Simulation summary

Crystal  Space group  System  Theory  Remark  Result  experiment
TaNbC  P-3m1, no. 164  (11-20)-plane biaxial strain: -1.5%  DFT-LDA  -  volume 13.2 Å³ per atom  -
AlBP₂  Pm, no. 6  -  mBJ  -  hole mass (harmonic mean over directions) 0.423 m_e  -
SnOSe  P2₁3, no. 198  -  GGA-PBEsol  without LO-TO splitting  highest zone-center phonon 453 cm⁻¹  -
TiSn2S3Se3  P3m1  -0.8% uniaxial strain along [1-100]  PBE+D3(BJ)  doubtful: the cells may differ in a second way, such as a distortion that only some of them made, so their differences needn't come from the stated change  energy relative to the unstrained cell 0.381 meV/atom  -
scheelite-type SmAsO₄  -  [100] axis strained uniaxially by -3.6%  r²SCAN  -  magnetic moment 0.83 μB per atom  -
CsCl-type RuSc  -  -  GGA-PBEsol  -  volume 15.9 Å³ per atom  volume 16.43 Å³/atom (diffraction)
LiNbO3-type LiTaO₃  -  [11-20] axis strained uniaxially by -1.5%  GGA-PBE  -  mean transverse strain 0.314 %  -
Si₂GeO₆  C222, no. 21  (001)-plane biaxial strain: +2%  GGA-PBE  -  lattice constant a 5.270 Å; lattice constant b 9.285 Å; lattice constant c 5.555 Å; density 2.746 g/cm³; mean distance to the nearest neighbour 1.643 Å; shortest distance from Si to its first shell of neighbours 1.627 Å  -
Ge₂SbS₂I₃  Cmcm, no. 63  -  HSE06@PBE  -  calculated band gap 1.36 eV  -
Pd₄SiGe₃  R3, no. 146  -  PET-OMat-S (machine-learned potential)  -  shear modulus (Hill average) 15.97 GPa; Young's modulus (Hill average) 45.86 GPa; elastic constant C11 137.4 GPa; elastic constant C12 113.5 GPa; elastic constant C13 100.9 GPa; elastic constant C33 179.1 GPa  -
CdSrCuO3  Imm2  -  PBE+rVV10L  doubtful: it includes the strain energy of another functional's geometry  formation energy -1.46 eV per atom  -
CsLaFeTaO6  F-43m  -  GGA-PBE  -  magnetic moment 0.50 μB per atom  -